DFT results

We ran HSE on delafossite CuCoO2 (space group R-3m) and found that its theoretical direct band gap is 3.25 eV. When tetragonal Ag1 In2 Li1 S4 (space group I-4, tetragonal) is calculated with HSE, the theoretical direct band gap is 2.40 eV. When triclinic B3 In2 Se3 (space group P-1, triclinic) is calculated with HSE, the theoretical direct band gap is 1.53 eV. When ZnInPS (space group R3m) is calculated with HSE, the theoretical direct band gap is 1.68 eV, the D_calc is 4.37 g cm⁻³ and the energy above the lowest-energy combination of other phases is 64 meV per atom. When MgTe2 (space group Pbca) is calculated with HSEsol, the theoretical direct band gap is 1.63 eV, the theoretical electronic band gap E_g with SOC included is 1.61 eV, the D_calc is 5.34 g cm⁻³ and the energy above the lowest-energy combination of other phases is 25 meV per atom. When orthorhombic terbium metaborate (space group Pbcn, orthorhombic) is calculated with HSE (remark: 4f levels left out), the theoretical direct band gap is 7.28 eV. We ran HSE on triclinic Co1 O24 Sc3 W4 Y4 (space group P1, triclinic) and found that its theoretical direct band gap is 3.73 eV and its theoretical electronic band gap E_g with SOC included is 3.68 eV. As measured, Al3 Ga1 O6 (alloy, R-3c) has a band gap of 7.88 eV (film, XPS energy-loss onset). We ran HSE on orthorhombic Al3 Ga1 O6 (space group Pna21, orthorhombic) and found that its theoretical direct band gap is 5.93 eV, its theoretical electronic band gap E_g with SOC included is 5.93 eV, its D_calc is 4.46 g cm⁻³ and its energy above the lowest-energy combination of other phases is 20 meV per atom. When Al2GeO5 (space group Cmcm) is calculated with r²SCAN, the theoretical direct band gap is 4.88 eV. When monoclinic Cs6 Hf1 O8 Rb2 Sn1 (space group P21, monoclinic) is calculated with HSE, the theoretical direct band gap is 4.08 eV and the theoretical electronic band gap E_g with SOC included is 4.01 eV. When orthorhombic Mo1 S2 Te2 W1 (space group Pmc21, orthorhombic) is calculated with HSE, the theoretical direct band gap is 1.66 eV. When tetragonal Ca2 Ge4 Mg3 Pb2 S16 Tl2 (space group I-42d, tetragonal) is calculated with HSE, the theoretical direct band gap is 3.22 eV, the D_calc is 4.21 g cm⁻³ and the energy above the lowest-energy combination of other phases is 36 meV per atom. When KBaFeWO5F (space group C2) is calculated with r2SCAN+U, the theoretical direct band gap is 2.26 eV. Experiment gives O4 Se1 Te1 (Cc) a density of 4.927 g/cm³ (X-ray diffraction). When orthorhombic O4 Se1 Te1 (space group Pbam, orthorhombic) is calculated with HSE06+D3, the theoretical direct band gap is 4.54 eV, the D_calc is 5.09 g cm⁻³ and the energy above the lowest-energy combination of other phases is 36 meV per atom. We ran HSE on tetragonal B1 Cu1 Te2 (space group I-42d, tetragonal) and found that its theoretical direct band gap is 1.89 eV and its theoretical electronic band gap E_g with SOC included is 1.59 eV. When monoclinic Al4 Li2 N8 Nb1 V1 (space group P21, monoclinic) is calculated with HSE, the theoretical direct band gap is 3.05 eV.